Calculated properties

Crystal; Symmetry; System; measured; Theory; Volume per atom [Å³/atom]
Sn₂AuPd₃; P3̄m1, trigonal; -; -; DFT-HSE06; 17.2
BiAgSrBa; F4̄3m, cubic; -; -; AM05; 33.7
Ga₄SrO₇; C2/c, monoclinic; uniaxially strained by -0.8% along [001]; unstrained Ga4SrO7 (C2/c): volume = 14.11 Å³/atom (diffraction); DFT-r2SCAN; 14.2
Cd₃Zn₂SSe₄; Imm2, orthorhombic; -; -; DFT-PBEsol; 25.0
CdZn3Te3S; Amm2; -; -; PET-MAD-S 1.6 (machine-learned potential); 27.7
SnAg₄Ni; C2/m, monoclinic; -; -; HSEsol; 16.5
SrTi2N3; Immm; -; -; TM; 12.5
CrV₃; Immm, orthorhombic; -; -; DFT-r2SCAN; 12.7
ScLa₄; I4/m, tetragonal; -; -; r²SCAN+SOC; 34.3
1:2 ordered perovskite Ta₂MgBa₃O₉; -; -; volume = 13.65 Å³/atom (diffraction); PET-MAD-S 1.6+D3(BJ) (machine-learned potential); 13.6
Al₂InPd₂; C2/m, monoclinic; -; -; DFT-PBEsol; 17.2
Zr2ZnIn; Pmmm; -; -; PET-OMAD-S (machine-learned potential); 19.5
IrNbGe; P6̄m2, hexagonal; -; IrNbGe (Pnma): volume = 15.52 Å³/atom (diffraction); DFT-PBEsol; 15.2
SnHgS2; P-3m1; -; -; PET-MAD-S 1.6 (machine-learned potential); 27.0
PtHfGe; P6̄2m, hexagonal; -; -; rev-vdW-DF2; 17.1
MgNiP; P4/nmm; -; -; PET-OMat-S (machine-learned potential); 14.3